Computed values

[HSEsol] gallium aluminum nitride GaAlN₂ in No. 156: computed electronic band gap = 4.07 eV
[DFT-PBE] K2NiF4-type strontium orthotitanate, -2% biaxial strain parallel to (001): computed electronic band gap = 2.18 eV [observed: Sr2TiO4 (I4/mmm): optical gap 3.46 eV (from a Tauc plot for an indirect gap, at an unstated temperature, by diffuse reflectance, on a powder)]
[TASK] rock-salt calcium telluride: computed electronic band gap = 2.64 eV [observed: optical gap 4.1 eV]
[DFT-PBEsol] 3C-silicon carbide, +4.5% strain along the [111] axis, no transverse cell relaxation: computed electronic band gap = 1.11 eV [observed: unstrained SiC (3C, F-43m): band gap 2.2 eV (298 K)]